Computed values

crystal & space group & system & functional & remark & result & experiment \\
\hline
CsGaSe2 & C2/c & at 2 GPa & r2SCAN & - & lattice parameter a 7.344 Å; lattice parameter b 12.22 Å; unit-cell parameter c 6.121 Å; mass per unit volume 4.799 g/cc; mean nearest-neighbor separation 2.711 Å; shortest center-to-vertex distance in the Ga coordination polyhedron 2.404 Å & CsGaSe2 (C2/c): a = 7.651, b = 12.552, c = 6.17 Å (295 K, powder X-ray diffraction, on the paper's own axes) \\
TeO2 & Ima2, #46 & - & N12 & - & E_form -1.05 eV per atom & TeO2 (P41212): formation enthalpy = -322.7 kJ/mol \\
Y3BiO & Pm-3m & - & r2SCAN & - & lattice parameter a 4.800 Å; mass per unit volume 7.382 g/cc; mean nearest-neighbor separation 2.599 Å; mean nearest-neighbour (NN) distance of bismuth for a coordination number of 12 3.394 Å & - \\
Mn2AlSi2 & P-3m1, #164 & - & PBEsol+DMFT & not the ground state & highest long-lived on-site d-electron moment in the paramagnetic (PM) phase 1.278 Bohr magnetons; largest instantaneous d-shell magnetic moment 2.240 Bohr magnetons; mass enhancement m*/m 2.616 & - \\
Ti4AsN2S & P-6m2 & - & PBEsol & without LO-TO splitting & highest phonon wavenumber at q = 0 (without LO–TO splitting) 584 cm-1 & - \\
wurtzite-stannite Ag2ZnSiS4 & - & ε_biax = +2% in the (001) plane, all other strains zero & PBEsol+D3 & - & computed minimum direct band gap 1.456 eV & unstrained Ag2ZnSiS4 (monoclinic, Pc): band gap = 3.28 eV (direct) \\
NbMoCN & R3m, #160 & - & r2SCAN+rVV10 & - & density of electronic states g(E) within roughly 0.2 eV on either side of the Fermi level 0.366 states/eV per atom; mean magnitude of the group velocity on the Fermi surface 5.418 10⁵ m/s & - \\
face-centered cubic Au & - & -1.5% uniaxial deformation along [001] & r2SCAN & - & mean nearest-neighbor separation 2.905 Å; shortest center-to-vertex distance in the Au coordination polyhedron 2.905 Å; d_max from Au to its first coordination shell 2.938 Å & - \\
MgCd2ZnSe4 & R3m, #160 & - & SevenNet-0 (machine-learned potential) & - & E_form -0.79 eV per atom & - \\
Cd2Sn2SSe3 & P3m1, #156 & - & HSE06 & - & atomic volume 31.9 Å³ per atom & - \\
YMoN3 & Pmc21 & - & r2SCAN-L & - & computed minimum direct band gap 1.636 eV & - \\
MgHg3S3Se & R3m, #160 & - & PET-OMAD-S (machine-learned potential) & - & E_form -0.49 eV per atom & - \\
Hf2O & Pnnm, #58 & - & HSE06 & - & density of electronic states g(E) within roughly 0.4 eV on either side of the Fermi level 0.234 states/eV per atom & - \\
Sc4GaAlN6 & Amm2, #38 & lattice parameters set to Sc4InAlN6 values & HSE06 & - & computed bandgap 1.73 eV & - \\
CaLaSe2 & P4/mmm, #123 & - & HSE06 & - & computed bandgap 0.00 eV & - \\
BaSrTeBr2 & P2/m, #10 & - & GLLB-SC & - & electron effective mass m* 0.60 m_0 & - \\
CaHf2Pt2 & I4/mmm, #139 & - & r2SCAN & - & frequency of the lowest Γ-point optical mode (negative values denote imaginary frequencies) 109.8 cm-1 & - \\
Li2HgSnTe4 & I-42m & - & PBEsol & - & atomic volume 31.9 Å³ per atom & - \\
SrBeSbH & P3m1, #156 & -3% uniaxial deformation along [0001] & r2SCAN & - & frequency of the lowest Γ-point optical mode (negative values denote imaginary frequencies) 128.1 cm-1 & - \\
Al3BP3As & Pmm2, #25 & (001)-plane biaxial strain: -1.5% & r2SCAN & - & d_max from As to its first coordination shell 2.386 Å; lattice strain Δd/d_0 of the (001) planes 1.165 % & - \\
Ba2Ag2SeTeF2 & P4mm, #99 & ε_biax = +3% in the (100) plane, all other strains zero & HSE06 & - & computed minimum direct band gap 1.935 eV; total energy per atom referenced to zero strain 13.29 meV per atom; average of the two in-plane principal stresses (tension taken as positive) 2.763 GPa & - \\
WRu2Ir & Ama2, #40 & - & HSE06 & - & atomic volume 13.9 Å³ per atom & - \\
Ti2CN & Pmmn & - & r2SCAN & - & e-ph coupling constant 0.407; electron mean free path λ (300 K) 7.587 nm & - \\
ZrTiSn2S2Se6 & Cm, #8 & - & rVV10 & - & mean nearest-neighbour (NN) distance of titanium for a coordination number of 6 2.574 Å; mean nearest-neighbour (NN) distance of zirconium for a coordination number of 6 2.670 Å & - \\